DFT results

Zr$_{5}$NO$_{2}$ (space group C2/c), (100) surface, 10.1 Å slab / DFT-r2SCAN / density of states N(E) averaged over approximately E$_{F}$ ± 0.2 eV 0.821 states/eV per atom
ordered Sn$_{2.5}$Si$_{0.5}$N$_{4}$ (space group Pm) / PBEsol+D3(BJ) / mixing energy relative to Si$_{3}$N$_{4}$ and Sn$_{3}$N$_{4}$ in the P63/m structure 52.73 meV/atom
Zn$_{3}$HgSSe$_{3}$ (space group P1), substitutional chlorine impurity at the selenium site (next to 4 Zn), 1 of 12 replaced / DFT-PBEsol / computed width of the largest electronic gap close to E$_{F}$ 0.440 eV / computed gap between the highest occupied and lowest unoccupied levels 0.000 eV
Ti$_{5}$Hf$_{2}$N$_{7}$ (space group R-3m), substitutional lead impurity at the titanium site (site 3 of 3), 20% Pb-doped / DFT-PBEsol / density of states N(E) averaged over approximately E$_{F}$ ± 0.4 eV 0.293 states/eV per atom
TaRu3Ge2 (space group P4/mmm), (110) surface, 8.5 Å film / DFT-PBEsol / workfunction 4.62 eV
FePdCl$_{4}$ (space group I-4), neutral antisite iron on the palladium sublattice, 24-atom simulation cell / SCAN / total spin magnetic moment of the cell 20 μ_B / highest spin moment of any atom 3.630 μ_B
monoclinic gadolinium orthoniobate / LDA+U / highest spin moment of any atom 6.858 μ_B
InTi$_{4}$SbN$_{2}$ (space group P-6m2), neutral indium vacancy, 32-atom simulation cell / DFT-r2SCAN / average outward relaxation of the first-neighbor shell around the defect 0.004 Å / max. displacement of host atoms 0.054 Å
titanium monoaluminide (TiAl) (space group R-3m) / SevenNet-0 (machine-learned potential) / average volume per atom 16.8 Å³ per atom
Ca2SiS4 (space group Ama2) / DFT-HSE06 / computed width of the largest electronic gap close to E$_{F}$ 4.247 eV / computed gap between the highest occupied and lowest unoccupied levels 4.247 eV
PbCO$_{2}$Cl (space group C2/m), (110) surface, 4.1 Å slab / BLYP / computed energy gap 3.23 eV
Sn$_{3}$Zr$_{2}$S$_{5}$Se$_{5}$ (space group P1), substitutional chlorine impurity at the sulfur site (site 1 of 5), 1 of 10 replaced / r2SCAN+D3(BJ) / lattice parameter a 3.730 Å / b 6.100 Å / unit-cell parameter c 16.55 Å / mean dopant-site bond length (CN = 3) 2.797 Å / relative variation of the volume per atom 0.793 %
LiNaTe (space group Pnma) / DFT-PBEsol / average volume per atom 24.0 Å³ per atom [experiment: volume 25.07 Å³/atom (diffraction)]
Ni3Te2Se4 (space group C2/m), (110) surface, 3.6 Å film / DFT-PBEsol / workfunction 4.75 eV
NbTi$_{3}$C$_{2}$N$_{2}$ (space group R3m), (11-20) surface, 7.6 Å slab / DFT-PBEsol / workfunction 3.55 eV
Al$_{2}$Ga$_{4}$InN$_{7}$ (space group Cm), neutral nitrogen vacancy (site 3 of 7), 42-atom simulation cell / DFT-r2SCAN / average outward relaxation of the first-neighbor shell around the defect -0.079 Å / max. displacement of host atoms 0.247 Å